Calculated properties

formula; symmetry; system; theory; remark; result; experimental value
Al₂Hg₂Te₅; C2; -; r2SCAN+rVV10; -; bulk modulus K 33 GPa; -
BaCaO₄Si; Pnma; -; HSE; -; atomic volume 16 A^3/atom; BaCaO4Si (P63mc): volume = 13.17 Å³/atom (diffraction)
Ca₅Ge₃Y; Cccm; (131) face; r²SCAN; -; surface energy per unit area 0.6 J m⁻²; -
Hg2CdTeSeS; Cc; -; r2SCAN+rVV10; -; "D_calc 7.08 g/cm3; energy relative to competing phases 51 meV/atom; cohesive energy per atom 2.18 eV atom⁻¹"; -
Cr2SnO6; P42/mnm; -; r²SCAN; -; atomic volume 10 A^3/atom; -
As₂₄KSc₂₈Te₈; P3̄m1; -; r2SCAN+rVV10; -; total magnetic moment per atom 0.0 μB per atom; -
NaLi2In3Rh4F24; R-3; face: (0 0 1); r²SCAN; -; minimum surface energy among terminations of the (001) plane 0.40 J m⁻²; -
KNbO₅Si; P2₁/c; -; r²SCAN; -; calculated bandgap 3.4 eV; -
BrGeP; Pnma; Ge-on-P antisite defect; the study of a defect (r2SCAN+rVV10, against HSE06's band edges); -; ΔE_f of the defect at midgap under optimal growth conditions for its formation 1.18 eV; -
As₂Ge₅Pt; P1̄; -; r2SCAN+rVV10; -; atomic volume 20 A^3/atom; -
Au₅C₄Ta₆; R3̄m; -; r²SCAN; -; bulk modulus K 215 GPa; -
Co5Al3; Cmmm; (001) surface; r²SCAN; -; surface energy per unit area 2.3 J m⁻²; -
Se₂Sn; R3̄m; -; r2SCAN+rVV10; -; "D_calc 5.70 g/cm3; energy relative to competing phases 6 meV/atom; cohesive energy per atom 3.37 eV atom⁻¹"; "Se2Sn (P-3m1): cohesive energy = 3.03 eV per atom (heats of formation); Se2Sn (trigonal, P-3m1): density = 6.01 g/cm³"
Sr2IrO3; Immm; -; r²SCAN; -; "D_calc 7.60 g/cm3; energy relative to competing phases 97 meV/atom; cohesive energy per atom 5.39 eV atom⁻¹"; -
CuO₈P₂V; P2₁/m; -; r²SCAN; -; "modulus of elasticity in shear 44 GPa; tensile modulus 102 GPa"; -
Nb2Mn2FeSi; Cmcm; -; r²SCAN; -; total magnetic moment per atom 0.0 μB per atom; -
La3Ru2Zn2P; I4/mmm; -; GGA-PBEsol; -; bulk modulus K 74 GPa; -
CsCdGa3Sn4Te4; P-3m1; -; HSE; -; calculated minimum direct energy gap 0.09 eV; -
Ca₈GeHf₃O₁₆; P2₁/m; -; HSE; -; calculated bandgap 5.3 eV; -
BeO₂Zn; Pmc2₁; -; DD-RSH-CAM with spin-orbit coupling; -; calculated bandgap 6.1 eV; -
GaK₃O₅Si; Pna2₁; -; HSE; -; calculated bandgap 5.1 eV; -
Al2GeS4; P31m; -; HSE06+D3; -; calculated bandgap 1.8 eV; -
AsIn₄P₂Sb; Pc; -; r2SCAN+rVV10; -; total magnetic moment per atom 0.0 μB per atom; -
Ag₂NbO₆Ta; C2/m; (001) face; r²SCAN; -; surface energy per unit area 0.6 J m⁻²; -
NbNi₂Ta₃; Cmmm; (012) face, NSP calculation; r²SCAN; -; surface energy per unit area 2.9 J m⁻²; -
F₉MgSn₂; P1̄; -; r²SCAN; -; atomic volume 15 A^3/atom; -
Rh6RuTe8; P-3m1; (10-10) surface; r²SCAN; on the second side of (10−10), with the saddle 0.11 eV below the gas; DFT-r2SCAN reaction barrier for H₂ dissociation starting from the free molecule and clean surface 0 eV; -
Cu3Zr4N4S4; R-3m; -; r²SCAN; -; total magnetic moment per atom 0.0 μB per atom; -
FeHfMnSi₂Zr; Pmc2₁; -; r²SCAN; -; E_form -0.7 eV atom⁻¹; -
Ni34Zn12N11; Cmmm; (010) surface, another cut, no spin; r²SCAN; -; surface energy per unit area 1.6 J m⁻²; -
MgVP4O12; C2/c; -; r2SCAN+U; the magnetic order is undecided; total magnetic moment per atom 0.2 μB per atom; -
AlTe₂; P6₃mc; -; r2SCAN+D4; -; atomic volume 29 A^3/atom; -